With DFT (r2SCAN), we obtain for Ca2 Mn1 O6 Os1 (space group P21/m, #11) a net moment of 0.00 μB per atom.
Calculations on BaHfS3 (space group P63/mmc) with r2SCAN+rVV10 yield a net moment of 0.00 μB per atom.
With hybrid DFT (HSE06), we obtain for F1 O3 Se1 Y1 (space group P21/m, #11) a theoretical least direct gap of 5.70 eV, a density of 3.88 g/cm³ and an energy above competing phases of -18 meV/atom.
With r2SCAN+rVV10, we obtain for dicesium telluride (space group P63/mmc, #194) a net moment of 0.00 μB per atom.
With r2SCAN+rVV10, we obtain for Al1 Cd1 K1 Sb2 (space group Cmme, #67) an energy of formation of -0.38 eV per atom.
Calculations on defect chalcopyrite HgGa2S4 (space group I-4) with DFT (r2SCAN) yield a volume of 22.9 Å³ per atom. In experiments on it, the volume is 22.21 Å³/atom (diffraction).
With hybrid DFT (HSE06), we obtain for Cs2 I3 (space group P4/mmm, #123) a theoretical least direct gap of 2.56 eV.
Calculations on Cr1 O5 Y2 (space group Pnma, #62) (double counting: fixed, kelvin: 600) with PBEsol+DMFT at 600 K with a fixed double counting, paramagnetic yield a paramagnet's largest lasting local moment along one axis by DMFT of 2.0 μB and a largest instantaneous local moment along one axis by DMFT of 2.34 μB.
With r2SCAN+U+rVV10 fit to orders, we obtain for vanadous chloride (space group P-31c, #163) (transition: Néel) a Curie-Weiss temperature by the fit to orders of -352 K, a magnon bandwidth by the fit to orders of 69 meV and a magnon speed by the fit to orders of 20.4 km/s. As measured, VCl2 (P-3m1) has a Curie-Weiss temperature of -437 K.
Calculations on Sr4P3 (space group I-43d) with DFT (r2SCAN) yield a volume of 28.4 Å³ per atom.
Calculations on Fe3 O12 V2 W1 (space group Cc, #9) with a study of an altermagnet's splitting in HSE06 (with r2SCAN+U's k-mesh correction) (remark: from a coarse k-mesh) yield a mean altermagnetic splitting in HSE06 of 0.061 eV.
Calculations on NiCoO2 (space group R-3m) (transition: Curie) with r2SCAN linear response, mean field yield a mean-field Curie temperature by linear response of 552 K.
Calculations on Cs1 Sn1 Te3 Tl1 (space group Cmcm, #63) with r2SCAN+rVV10 yield a density of 5.72 g/cm³, an energy above competing phases of 56 meV/atom, a cohesive energy of 2.90 eV/atom and a states at Fermi level of 0.26 per eV per atom.
Calculations on AgCdF4 (space group I4/mcm) with DFT (r2SCAN) yield a volume of 13.3 Å³ per atom.
Calculations on CaCo2P2 (space group I4/mmm) (no spin) with DFT (r2SCAN) yield a shear modulus of 79 GPa and a Young's modulus of 187 GPa.
With DFT (r2SCAN), we obtain for Gd1 Pd1 Pt3 (space group C2, #5) a largest atomic moment of 7.04 μB, a magnetisation of 0.30 T and a size of the spin polarisation at Fermi level of 1 %.
Calculations on O7 S1 Si2 (space group C2, #5) with r2SCAN0 yield a theoretical least direct gap of 8.74 eV, a density of 2.34 g/cm³ and an energy above competing phases of 6 meV/atom.
Calculations on F6 Hg2 Sn1 (space group R-3, #148) with hybrid DFT (HSE06) yield a net moment of 0.00 μB per atom.
Calculations on Li4NiCrN4 (space group P2/c) with DFT (r2SCAN) yield a volume of 10.4 Å³ per atom.
Calculations on Cu3 La1 Zn2 (space group P6/mmm, #191) with DFT (r2SCAN) yield a density of 7.73 g/cm³, an energy above competing phases of 33 meV/atom, a cohesive energy of 3.31 eV/atom and a states at Fermi level of 0.54 per eV per atom.
With rVV10, we obtain for SiHBr3·H2O (space group P1, #1) a volume of 20.3 Å³ per atom.
With PBEsol+DMFT at 600 K, paramagnetic, we obtain for Cr1 Mn1 O6 Te1 (space group Pc, #7) (double counting: following, kelvin: 600) a gap of the paramagnet by DMFT of 1.3 eV, a paramagnet's largest lasting local moment along one axis by DMFT of 3.9 μB and a largest instantaneous local moment along one axis by DMFT of 3.95 μB.
Calculations on CuCo3O6 (space group R3) with DFT-PBE yield a net moment of 0.20 μB per atom.
Calculations on Lu3BC (space group Pm-3m) with DFT (r2SCAN) yield a bulk modulus of 99 GPa.